First-principles data

With WC, we obtain for L10 iron platinum (P4/mmm) a volume of 13.6 Å³ per atom. When it is measured, the volume is 13.70 Å³/atom (diffraction).
Calculations on ordered In₀.₅Ga₀.₅S (P6̄m2) with GW (G0W0@PBE) yield a theoretical direct gap E_g,dir of 1.875 eV.
Calculations on PtPd₄Fe₃ (I4/mmm) with RPBE yield a magnetization M of 1.36 μB per atom.
Calculations on VBaSe₃ (P6₃/mmc) (ferromagnetic order) with optB88-vdW (remark: doubtful: it includes the strain energy of another functional's geometry) yield a ΔH_f of -1.28 eV atom⁻¹.
Calculations on rhombohedral aluminum carbide (R3̄m) (uniaxial ε_[11̄00] = +2.4%, ε_⊥ = 0) with MACE-MPA-0 (machine-learned potential) yield an energy relative to the unstrained structure of 5.890 meV atom⁻¹ and a uniaxial normal stress (compression negative) of 6.612 GPa.
With BLYP, we obtain for Sn₅MgO₆ (P4mm) a theoretical direct gap E_g,dir of 1.657 eV.
With HSE06 hybrid DFT, we obtain for CdI2-type magnesium iodide a theoretical band-gap energy of 4.46 eV.
With rigid-ion Morse (force field), we obtain for CoFe2O4 (Fd-3m) a volume of 10.3 Å³ per atom.
With r2SCAN meta-GGA, we obtain for VTaO4 (Cmmm) a magnetization M of 0.33 μB per atom.
Calculations on TiWS₃Se (P3m1) with GFN1-xTB (tight binding) yield a DOS within ~0.2 eV of E_F of 0.206 states/eV per atom, a Voigt–Reuss–Hill shear modulus of 22.49 GPa, a Young's modulus (Voigt–Reuss–Hill average) of 59.49 GPa, an elastic stiffness constant C11 of 150.8 GPa, an elastic stiffness constant C12 of 43.35 GPa and an elastic stiffness constant C13 of 17.79 GPa.
With DFT (PBEsol), we obtain for SnTeO4 (Cmmm) a lowest zone-center optical phonon frequency (negative if imaginary) of -54.21 cm⁻¹.
With DFT (PBEsol), we obtain for GaIn₅P₅Sb (P3m1) (remark: without LO-TO splitting) an ω_max(Γ) of 341 cm⁻¹.
Calculations on LuNbO4 (P-4m2) (at 8 GPa) with MACE-MPA-0 (machine-learned potential) yield a volume of 10.8 Å³ per atom.
Calculations on GaCu₂ScO₄ (P312) ((0001)-plane biaxial strain: +3%) with PET-OMAD-S (machine-learned potential) yield a volume of 12.3 Å³ per atom.
With DFT (PBEsol), we obtain for Ba2SbNbTe6 (P-3m1) (at 1 GPa) a ΔV/V_0 of -3.490 %.
Calculations on ordered Cd₀.₅Zn₀.₅Te (P3m1) with DFT (PBEsol) yield a conduction-band effective mass of 0.07 m₀.
Calculations on tetragonal bismuth oxychloride (P4/nmm) with revPBE+D3(BJ) yield a theoretical band-gap energy of 2.73 eV. When it is measured, the band gap is 3.21 eV (undoped).
With rev-vdW-DF2, we obtain for BN (boron nitride) (Fmm2) a longest N bond length in the first coordination shell of 1.449 angstrom.
Calculations on GaAlIn₄Sb₆ (P3m1) ((0001)-plane biaxial strain: -1.6%) with PET-MAD-S 1.6 (machine-learned potential) yield an energy relative to the unstrained structure of 5.010 meV atom⁻¹ and a mean biaxial stress (tension positive) of -1.532 GPa.
Calculations on Ti₃WO₈ (C2/m) (ε_biax = +2% in the (001) plane, all other strains zero) with DFT-LDA yield a DOS within ~0.4 eV of E_F of 0.553 states/eV per atom and a maximum spin magnetic moment on a single atom of 0.002 μ_B.
With MS2, we obtain for ReWSe₄ (P6̄m2) (under 2 GPa) a magnetization M of 0.00 μB per atom.
Calculations on Ni₂PdPtSi₄ (Pm) with DFT (PBE) yield a volume of 13.8 Å³ per atom.
Calculations on ordered In₀.₂Ga₀.₈As (Imm2) ((001)-plane biaxial strain: -1%) with DFT (PBE) yield an energy relative to the unstrained structure of 1.646 meV atom⁻¹ and a mean biaxial stress (tension positive) of -0.999 GPa.
Calculations on Zr₃SnPb₂O₉ (P3̄m1) (using the Pb₂SnTi₃O₉ cell parameters) with DFT (PBE) yield a conduction-band effective mass of 0.24 m₀.
Calculations on Ge₄SSe₂Te (Cm) with rev-vdW-DF2 yield a density of 5.233 g cm⁻³, a mean nearest-neighbor separation of 2.541 angstrom, a unit-cell edge length a of 8.948 angstrom, a cell length b of 7.826 angstrom, a lattice parameter c of 11.89 angstrom and an angle β between the conventional lattice vectors a and c of 112.1 degrees.
With DFT (PBEsol), we obtain for MgS (P63mc) (+2% biaxial strain in the (0001) plane, other dimensions held) a conduction-band effective mass of 0.25 m₀.
With MACE-MPA-0 (machine-learned potential), we obtain for In₂TeO (Ima2) (remark: doubtful: it relaxed to a cell whose proportions differ from the given one's by over 8%; without LO-TO splitting) an ω_max(Γ) of 436 cm⁻¹.
With HSEsol, we obtain for MnInCl₃ (R3m) (remark: not the ground state) a magnetization M of 1.00 μB per atom.
With DFT-LDA, we obtain for CdSiSeTe₂ (R3m) ((0001)-plane biaxial strain: -1.2%) a volume of 24.7 Å³ per atom.
Calculations on Sn₂MgGeO₄ (Cm) with GLLB-SC yield a direction-averaged hole mass m_h (harmonic mean) of 1.390 m₀.
Calculations on ordered W₀.₅Mo₀.₅Si₂ (C2/m) with DFT (PBEsol) yield a unit-cell edge length a of 8.450 angstrom, a cell length b of 3.198 angstrom, a lattice parameter c of 6.396 angstrom, a density of 8.140 g cm⁻³, a mean nearest-neighbor separation of 2.592 angstrom and an angle β between the conventional lattice vectors a and c of 112.2 degrees.
Calculations on ZnMgAl₄O₈ (F4̄3m) ((111)-plane biaxial strain: +1%) with HSE06@PBE yield a theoretical band-gap energy of 5.92 eV.